At the DFT (LDA) level, Ga5Al2SbAs6 (space group No. 160) shows a mean atomic volume of 23.0 Å^3/atom. According to DFT-r2SCAN, La3GaIn2 (space group No. 123) has a mean atomic volume of 29.6 Å^3/atom. At the Stillinger-Weber (force field) level, beta-mercury(II) sulfide (space group No. 216) shows a mean atomic volume of 25.1 Å^3/atom. Experimentally, it has a volume of 25.05 Å³/atom (diffraction). According to SevenNet-l3i5 (machine-learned potential), CdPbC4N4S4 (space group No. 5) has a mean atomic volume of 22.8 Å^3/atom. At the r2SCAN+SOC level, Mg4RhZn (space group No. 123) shows a mean atomic volume of 17.8 Å^3/atom. At the PET-MAD-S 1.6 (machine-learned potential) level, LaAgZnSb2 (space group No. 156) shows a mean atomic volume of 27.0 Å^3/atom. At the DFT-HSE06 level, Ba2Pt2RhAuB4 (space group C222) shows a mean atomic volume of 17.8 Å^3/atom. According to DFT-PBEsol, Cu5Ga (space group No. 65) (+2% biaxial strain in the (001) plane) has a mean atomic volume of 11.9 Å^3/atom. At the GFN1-xTB (tight binding) level, B6NP5 (space group No. 156) shows a mean atomic volume of 11.0 Å^3/atom. At the DFT-r2SCAN level, Sn2Ge5C (space group R3m) shows a mean atomic volume of 22.3 Å^3/atom. At the DFT-HSE06 level, theta-Al2Cu shows a mean atomic volume of 14.8 Å^3/atom. In the lab, it shows a volume of 14.96 Å³/atom (diffraction). At the DFT-PBEsol level, ordered Sn0.2Ge0.1Si0.7 (space group No. 44) shows a mean atomic volume of 22.8 Å^3/atom. According to PET-MAD-S 1.6 (machine-learned potential), Hf2Ta2CN3 (space group No. 47) has a mean atomic volume of 11.4 Å^3/atom. At the r2SCAN+SOC level, BeCuAgGeS4 (space group No. 82) shows a mean atomic volume of 18.5 Å^3/atom. According to DFT-r2SCAN, Sr2Au3Si (space group No. 166) has a mean atomic volume of 22.0 Å^3/atom. At the DFT-PBEsol level, ordered GaP0.8Sb0.2 (space group No. 160) shows a mean atomic volume of 21.7 Å^3/atom.